Computed values

RhPt31S32 (Immm, #71)
functional: DFT-r2SCAN
maximum local magnetic moment: 0.57 μB
Js: 0.00 T
energy gain of the FM state over the most stable alternative spin configuration: -4 meV per magnetic atom

HfBa2S4 (I4/mmm, #139)
functional: r2SCANh
computed Eg (direct): 1.87 eV
computed fundamental gap including spin–orbit effects: 1.71 eV
density: 5.00 g/cm³
energy relative to the most stable decomposition products: -3 meV/atom

SrSi4O9 (P-6c2, #188)
functional: DFT-r2SCAN
ΔHf: -3.1 eV per atom

Nb4FeSe8(0001) slab (P63/mmc, #194)
functional: r2SCAN+rVV10
work function: 4.7 eV

K2NiF4-type ZrBa2O4(001) slab
functional: RPBE
remark: on (001), nearest to Ba and O
DFT-RPBE H2 dissociation barrier starting from the gas-phase molecule: 0.194 eV
H2 dissociation TS energy (RPBE): 0.19 eV

YHf2N3 (P-3m1), (10-12) surface
functional: the study of adsorption in HSE06+D4 (starting from r2SCAN's structures)
hydrogen adsorption energy E_ads at the HSE06-D4 level: -0.65 eV

spinel zinc gallate (Fd-3m, #227), non-spin-polarized
functional: DFT-HSE06
computed Eg: 4.4 eV

HoCoGa3Ge (I4/mmm)
functional: r2SCAN+rVV10
remark: 4f moments left out; the magnetic order is undecided
net magnetization: 0.1 μB per atom

Ga2GeSe(112) slab (P-4m2, #115)
functional: r2SCAN+rVV10
E_vac − E_VBM: 5.1 eV

Zr2Nb2Rh (I4/mmm), (110) surface
functional: DFT-r2SCAN
surface energy per unit area: 2.0 J/m^2

spinel magnesium orthogermanate(211) slab
functional: DFT-r2SCAN
surface energy per unit area: 1.9 J/m^2

NiY2Ge (Amm2, #38)
functional: DFT-r2SCAN
density: 5.92 g/cm³
energy relative to the most stable decomposition products: 54 meV/atom
cohesive energy: 4.90 eV per atom
density of states at the Fermi energy: 0.56 per eV per atom

Ni6MoHf (P-6m2, #187)
functional: DFT-r2SCAN
shear modulus: 90 GPa
modulus of elasticity in tension: 239 GPa

SnCaTeO6 (P312, #149)
functional: a hybrid's calculation of manganese's light (HSE06 ΔSCF on r2SCAN+U's structure, scaled to measurement)
Mn²⁺ photoluminescence (PL) energy: 2.5 eV

Ti2Ge3Si (Pmma), (102) surface
functional: DFT-r2SCAN
surface energy per unit area: 1.3 J/m^2

SnPbTe2 (P4/mmm, #123), interstitial N
functional: a hydrogen-like model (on r2SCAN+rVV10's band mass)
remark: a hydrogen-like estimate
acceptor ionization energy: 0.00 eV

Sr5V3O13 (P63/m)
functional: DFT-r2SCAN
ΔHf: -3.0 eV per atom

Zn4Se3S (P-43m)
functional: the study of doping limits (r2SCAN, against HSE06's band edges)
VBM-referenced Fermi energy at the hole-doping limit: -0.43 eV
depth of the n-type pinning level below the bottom of the conduction band: -0.096 eV

Zr3Ba4O10 (I4/mmm, #139)
functional: the study of doping limits (r2SCAN, against HSE06's band edges)
VBM-referenced Fermi energy at the hole-doping limit: 0.98 eV

stannite GaZn2CuSe4
functional: the study of doping limits (r2SCAN+rVV10, against HSE06's band edges)
depth of the n-type pinning level below the bottom of the conduction band: 0.65 eV
VBM-referenced Fermi energy at the hole-doping limit: 0.23 eV

In3Sc2(121) slab (P4/m, #83)
functional: DFT-r2SCAN
work function: 4.0 eV

GaCdAgTe3 (Cm, #8)
functional: G0W0 from r2SCAN (with r2SCAN's spin-orbit coupling added)
computed spin-orbit-corrected G0W0 minimum direct gap: 0.68 eV
computed offset of the smallest direct gap above the band gap in G0W0 with SOC: 0.00 eV

HgPb2O2I2 (C2/m, #12)
functional: the RPA on parting layers (on PBEsol's orbitals, with r2SCAN+rVV10's spacing and relaxation)
exfoliation energy in the random phase approximation: 22.5 meV Å⁻²

La2CCl(10-17) slab (R-3m, #166)
functional: DFT-r2SCAN
surface energy per unit area: 0.7 J/m^2